{"compound": "BiZnAlSe4", "space_group": "P4/nnc, no. 126", "method": "r²SCAN+rVV10", "shear modulus [GPa]": 22, "Young's modulus [GPa]": 56}
{"compound": "Lu3Au3Sb4", "space_group": "I-43d, no. 220", "system": "temperature: 300", "method": "DFT (r2SCAN)", "lattice thermal conductivity along c at 300 K by the Boltzmann equation in r2SCAN [W/(m K)]": 0.99}
{"compound": "CaMg5Ta2O2N6", "space_group": "Pc, no. 7", "method": "DFT (r2SCAN)", "largest longitudinal piezoelectric stress coefficient [C/m²]": 5.47, "largest longitudinal piezoelectric strain coefficient [pC/N]": 63.2, "largest longitudinal piezoelectric voltage coefficient [mV m/N]": 134.4, "largest piezoelectric shear coefficient [pC/N]": 121.9, "hydrostatic piezoelectric coefficient [pC/N]": 11.0, "largest coupling of a longitudinal thickness vibration [%]": 34.2}
{"compound": "Y3GeSe2", "space_group": "Immm", "method": "DFT (r2SCAN)", "phonon-limited resistivity at 300 K along the best direction in r2SCAN [μΩ cm]": 17.96, "ratio of the highest to the lowest resistivity by direction in r2SCAN": 1.23, "phonon-limited resistivity at 77 K by Ziman's formula in r2SCAN [μΩ cm]": 3.01, "rise of the phonon-limited resistivity with temperature at 300 K in r2SCAN [% per K]": 0.362, "Drude lifetime of the electrons at 300 K [fs]": 15.0, "plasma energy in r2SCAN [eV]": 4.04}
{"compound": "MgAl14O18(NO3)2(OH)6", "space_group": "P-1, no. 2", "method": "r²SCAN+rVV10", "net moment [μB/atom]": 0.0}
{"compound": "Rh2SiP2Te", "space_group": "P21, no. 4", "method": "HSEsol", "calculated least direct gap [eV]": 1.16, "calculated band gap with spin-orbit coupling [eV]": 1.05, "density [g/cm³]": 7.07, "energy above competing phases [meV/atom]": 120}
{"compound": "SrCuAl3", "space_group": "I4mm", "method": "DFT (r2SCAN)", "density [g/cm³]": 3.81, "energy above competing phases [meV/atom]": 21, "cohesive energy [eV/atom]": 3.59, "states at Fermi level [per eV per atom]": 0.34}
{"compound": "Ge8Se7S", "space_group": "P-1, no. 2", "method": "a photodiode's simulation (drift-diffusion, with HSE06's gap and AMSET on r²SCAN's bands)", "photodiode bandwidth [GHz]": 2.19, "bandwidth-efficiency product [GHz]": 1.45, "saturation current density [A/cm²]": 777.4, "quantum efficiency at 670 nm [%]": 66}
{"compound": "LuV(BO3)2", "space_group": "R-3, no. 148", "method": "DFT (r2SCAN)", "bulk modulus [GPa]": 181}
{"compound": "HfZnGa2", "space_group": "P4/mmm, no. 123", "method": "DFT (r2SCAN)", "volume [Å³/atom]": 16}
{"compound": "(110) Pd6TeO8 surface", "space_group": "Fm-3m, no. 225", "method": "r²SCAN+rVV10", "surface energy [J/m2]": 1.1}
{"compound": "K11Bi5O11", "space_group": "Cm, no. 8", "method": "r²SCAN+rVV10", "volume [Å³/atom]": 22}
{"compound": "TlInF6", "space_group": "P1, no. 1", "method": "DFT (r2SCAN)", "energy of formation [eV/atom]": -2.4}
{"compound": "CaNbPd6", "space_group": "Fm-3m, no. 225", "method": "DFT (r2SCAN)", "volume [Å³/atom]": 16}
{"compound": "LaFeF6", "space_group": "R-3, no. 148", "method": "r²SCAN+U", "lowest optical vibration at Γ [cm⁻¹]": 97}
{"compound": "NaGeS2", "space_group": "R-3m, no. 166", "method": "r²SCAN+rVV10", "shear modulus [GPa]": 32, "Young's modulus [GPa]": 81}
{"compound": "Lu2MgAu2Se5", "space_group": "P3m1, no. 156", "method": "HSEsol", "calculated band gap [eV]": 2.5}
{"compound": "Ga3AlO6", "space_group": "R3, no. 146", "method": "hybrid DFT (HSE06)", "calculated least direct gap [eV]": 5.39, "calculated band gap with spin-orbit coupling [eV]": 5.21, "lab value": "Al0.5Ga1.5O3 (alloy, monoclinic beta, C2/m): band gap 5.15 eV (film, XPS energy loss onset)"}
{"compound": "MgGa2Se2S2", "space_group": "R-3m, no. 166", "method": "r²SCAN+rVV10", "net moment [μB/atom]": 0.0}
{"compound": "(110) Pd2Pt surface", "space_group": "Immm, no. 71", "method": "r²SCAN+rVV10", "work function [eV]": 5.5}
{"compound": "(10-10) InSn4 surface", "space_group": "P6/mmm, no. 191", "method": "DFT (PBEsol)", "work function [eV]": 4.1}
{"compound": "(12-32) LiTi6N7 surface", "space_group": "R-3, no. 148", "method": "DFT (r2SCAN)", "surface energy [J/m2]": 1.4}
{"compound": "Cd2Ni3O8", "space_group": "C2/m, no. 12", "method": "r²SCAN+U+rVV10", "energy of formation [eV/atom]": -0.9}
{"compound": "Ba7Ca2Mn5O20", "space_group": "C2, no. 5", "method": "r²SCAN+U", "net moment [μB/atom]": 0.0}
{"compound": "Na3CaFe2(PO4)3", "space_group": "Cmcm, no. 63", "method": "r²SCAN+U", "energy of formation [eV/atom]": -2.5}
{"compound": "Ga2GeO5", "space_group": "C2/m, no. 12", "method": "HSEsol", "calculated least direct gap [eV]": 4.80, "density [g/cm³]": 5.35, "energy above competing phases [meV/atom]": 28, "lab value": "Ga2GeO5 (Pnnm): density 4.98 g/cm³"}
{"compound": "Cu4Mg2HfTiO8", "space_group": "C2, no. 5", "method": "DFT (r2SCAN)", "density [g/cm³]": 5.75, "energy above competing phases [meV/atom]": 36, "cohesive energy [eV/atom]": 5.55}
{"compound": "IrPTe", "space_group": "Pca21, no. 29", "system": "temperature: 300", "method": "DFT (r2SCAN)", "lattice thermal conductivity along c at 300 K by the Boltzmann equation in r2SCAN [W/(m K)]": 34.70}
{"compound": "(001) Nb4Pb3Te surface", "space_group": "P4/nmm, no. 129", "method": "r²SCAN+rVV10", "surface energy [J/m2]": 0.3}
{"compound": "nickel dichromate", "space_group": "P21, no. 4", "method": "r²SCAN+U", "largest atomic moment [μB]": 1.67, "magnetisation [T]": 0.00, "lead of parallel spins over the best other order [meV per magnetic atom]": -2}
{"compound": "half-Heusler LiCaP", "space_group": "F-43m", "method": "DFT (r2SCAN)", "bulk modulus [GPa]": 44}
{"compound": "MnTi2O6", "space_group": "P42/mnm, no. 136", "method": "r²SCAN+U", "density [g/cm³]": 4.52, "energy above competing phases [meV/atom]": 17}